Ta2W4Ti in No. 166 by EAM (force field) → C44 92.76 GPa, νH 0.301, speed of sound (longitudinal, polycrystalline) 4.703 km s⁻¹, transverse acoustic velocity vT in polycrystalline form 2.511 km s⁻¹, θD from elastic constants 326.9 K
BaPdH2 in R-3m by BEEF-vdW → B0 27 GPa
MgHgZn2S4 in R3m, +2.4% biaxial strain in the (0001) plane by PET-MAD-S 1.6+D3(BJ) (machine-learned potential) → atomic volume 22.2 Å3/atom
Fr2MoCuI6 in No. 225, at 1 GPa by DFT (PBEsol) (remark: not the ground state) → min. optical phonon freq. at Γ (imag. as negative) 15.90 cm-1
Ba2CaB2Se4S2 in No. 2 by hybrid DFT (HSE06) → calculated energy band gap 2.76 eV
MgScPtRh in No. 216 by r2SCAN-L (remark: doubtful: the average over energy may be far from the value at the Fermi level itself, and can even change the other way) → D(E) averaged from about 0.2 eV below to about 0.2 eV above EF 0.496 states/eV per atom
ordered Mg0.5Zn0.5O in No. 115, -2% biaxial strain in the (001) plane by DFT (r2SCAN) → calculated minimum direct energy gap 2.209 eV [lab value: Mg0.5Zn0.5O (alloy, P63mc): band gap = 4.5 eV (film)]
CoCuNi2 in No. 10 by MACE-MPA-0 (machine-learned potential) → atomic volume 11.1 Å3/atom
Si5C3 in No. 38, at 12 GPa by GFN1-xTB (tight binding) → atomic volume 12.3 Å3/atom
AlP (aluminum phosphide) in No. 136, +3% biaxial strain in the (100) plane by DFT (r2SCAN) → energy relative to the unstrained structure 17.04 meV per atom, avg. in-plane stress (+ = tension) 4.367 GPa
ordered Sr0.5Ca1.5Rh3Zn in No. 160 by rev-vdW-DF2 → calculated energy band gap 0.00 eV
Ba2LaNbO6 in No. 12 by hybrid DFT (HSE06) → cell length a 10.50 angstrom, lattice parameter b 6.080 angstrom, c-axis length 6.144 angstrom, crystallographic density Dx 6.235 g/cm³, nearest-neighbor distance averaged over all atoms 2.173 angstrom, cell angle beta (conventional cell) 125.1 °